DFT results

HSE06 hybrid DFT predicts that Cu2CdSiSe2Te2 (C2) has a density of 5.563 g/cm³, a mean distance to the nearest neighbour of 2.447 Å, a lattice constant a of 12.79 Å, a lattice constant b of 5.967 Å, a lattice constant c of 5.948 Å and a β of the conventional cell of 116.4 °.
N12 gives CdHgSe2 (Cm) (+1.5% biaxial strain in the (001) plane) an energy relative to the unstrained cell of 2.016 meV/atom and a mean in-plane stress, positive in tension of 0.844 GPa.
r2SCAN meta-GGA predicts that zinc-blende InP (F-43m) (+1.8% shear strain between [001] and [110]) has a lowest optical phonon at the zone centre (negative if imaginary) of 294.1 cm⁻¹.
DFT-LDA gives dihafnium sulfide (P6_3/mmc) (+1.2% uniaxial strain along [11-20]) (remark: doubtful) a density of states within about 0.2 eV of the Fermi level of 0.435 states/eV per atom.
DFT (PBEsol) predicts that ZrCuAl2 (P4/mmm) has an elastic constant C13 of 79.16 GPa, an elastic constant C33 of 198.1 GPa, an elastic constant C44 of 95.94 GPa, a Drude plasma energy (mean over directions) of 4.701 eV, a Drude plasma energy (in the basal plane) of 4.416 eV and a Drude plasma energy (along c) of 5.223 eV.
HSE12 predicts that Mn2FeGe3 (Cmmm) has a net magnetic moment of 1.52 μB/atom.
PET-OMat-S (machine-learned potential) predicts that TlNaCu2Se2 (P-3m1) has an elastic constant C44 of 13.07 GPa, a Poisson's ratio (Hill average) of 0.307, a longitudinal speed of sound in a polycrystal of 3.191 km/s, a transverse speed of sound in a polycrystal of 1.683 km/s and an elastic Debye temperature of 198.8 K.
AM05 gives ordered Ta0.5Nb0.5Co3Al2 (I4/mmm) (-1.5% biaxial strain in the (001) plane) a density of states within about 0.4 eV of the Fermi level of 0.562 states/eV per atom.
PBEsol+D3(BJ)-ATM+SOC predicts that Fr2TlInCl6 (Fm-3m) (remark: without LO-TO splitting) has a highest zone-center phonon frequency of 283 cm-1.
PET-OMat-S+D3(BJ) (machine-learned potential) predicts that ordered SrTe0.25Se0.75 (R-3m) has a bulk modulus of 42 GPa.
PET-OMAD-S+D3(BJ) (machine-learned potential) predicts that SrMg2P2 (P-3m1) has a formation energy of -1.01 eV/atom.
r2SCAN meta-GGA predicts that Ca2CdSeO6 (R3) (on the lattice of Ca2CdTeO6) has a static dielectric constant of 17.7.
HSE06 hybrid DFT predicts that Ti2Sn (P63/mmc) (+3% biaxial strain in the (0001) plane, other dimensions held) has an energy relative to the unstrained cell of 31.83 meV/atom and a mean in-plane stress, positive in tension of 8.814 GPa.
rev-vdW-DF2 gives SrWO4 (P2/c) (remark: doubtful: it includes the strain energy of another functional's geometry) an energy relative to the I41/a structure of 56.66 meV/atom.
Hartree-Fock gives BaTiTa2O8 (C2/m) (on the lattice of BaTiV2O8) a calculated smallest direct gap of 13.78 eV.
DFT (PBEsol) predicts that TaAl (P6_3/mmc) has an elastic constant C13 of 81.98 GPa, an elastic constant C33 of 327.2 GPa, an elastic constant C44 of 108.2 GPa, a Poisson's ratio (Hill average) of 0.251, a longitudinal speed of sound in a polycrystal of 5.379 km/s and a transverse speed of sound in a polycrystal of 3.102 km/s.
HSE06 hybrid DFT predicts that Cs2KMoBr4F2 (I4/mmm) has a net magnetic moment of 0.30 μB/atom.
r2SCAN meta-GGA predicts that weberite-type La3TaO7 (Cmcm) (+1% uniaxial strain along [100], other dimensions held) has an energy relative to the unstrained cell of 1.214 meV/atom and a uniaxial stress, positive in tension of 2.560 GPa.
DFT (PBEsol) gives ordered Zr2Se0.25S0.75 (Imm2) a longitudinal speed of sound in a polycrystal of 5.770 km/s, a transverse speed of sound in a polycrystal of 3.149 km/s and an elastic Debye temperature of 384.6 K.
r2SCAN+rVV10 predicts that LaRuBiO6 (P312) has a largest spin moment on one atom of 1.455 μB.
SCAN predicts that YAgF4 (P4/mmm) (on the lattice of LaAgF4) has a calculated smallest direct gap of 3.009 eV.
DFT (PBEsol) gives Li2Mg2TlGaO6 (C2) (-0.75% biaxial strain in the (001) plane) an energy relative to the unstrained cell of 1.005 meV/atom and a mean in-plane stress, positive in tension of -2.192 GPa.
optB88-vdW gives ZrIrZnIn (F-43m) (-1% uniaxial strain along [110]) a density of states within about 0.2 eV of the Fermi level of 0.265 states/eV per atom, a mean Fermi velocity of 2.723 10⁵ m/s, an energy relative to the unstrained cell of -0.063 meV/atom and a uniaxial stress, positive in tension of 0.017 GPa.
DFT-LDA predicts that ordered Mo0.5W0.5Se1.75S0.25 (Cm) (-0.5% uniaxial strain along [001]) has a calculated smallest direct gap of 1.116 eV.
HISS predicts that GdCuMnGe2 (I-4m2) (-3.6% biaxial strain in the (100) plane) has a calculated band gap of 0.00 eV.
r2SCAN+SOC gives Nb3TiRh2 (P4mm) (on the lattice of Hf3TiRh2) a density of states within about 0.2 eV of the Fermi level of 1.115 states/eV per atom.
DFT (PBEsol) predicts that B2 CoGa has a volume of 11.5 Å³/atom. When CoGa (Pm-3m) is measured, the volume is 11.92 Å³/atom (diffraction).
DFT-LDA gives wurtzite magnesium oxide a mean electronic relative permittivity of 3.037, a long-wavelength refractive index (mean over directions) of 1.743 and a birefringence (extraordinary less ordinary index) of 0.029. When MgO (Fm-3m) is measured, the electronic permittivity is 3.01 (single crystal, two-oscillator Lorentz fit, IR reflectance dispersion analysis) and the refractive index is 1.73 (at 589 nm).
SevenNet-l3i5 (machine-learned potential) gives ordered Hf0.75Zr0.25Ta0.5Nb0.5Ge (C2) a shear modulus (Hill average) of 50.50 GPa, a Young's modulus (Hill average) of 136.0 GPa, a highest zone-centre vibration of the computed cell of 243.6 cm⁻¹, an energy of mixing from Zr2TaNbGe2 and Hf2TaNbGe2 in the Immm structure of -4.044 meV/atom, a Poisson's ratio (Hill average) of 0.346 and a longitudinal speed of sound in a polycrystal of 4.426 km/s.
Stillinger-Weber (force field) predicts that Zn4SSeTe2 (I-42m) has an elastic constant C44 of 37.47 GPa, a highest zone-centre vibration of the computed cell of 409.6 cm⁻¹, a Poisson's ratio (Hill average) of 0.324, a longitudinal speed of sound in a polycrystal of 4.908 km/s, a transverse speed of sound in a polycrystal of 2.507 km/s and an elastic Debye temperature of 286.3 K.
r2SCAN+rVV10 gives Na2IrNi (R3m) a formation energy of 0.40 eV/atom.
r2SCAN meta-GGA gives CaZn3Se4 (Pm) a mean distance from the Ca site to its 4 nearest neighbours of 2.763 Å.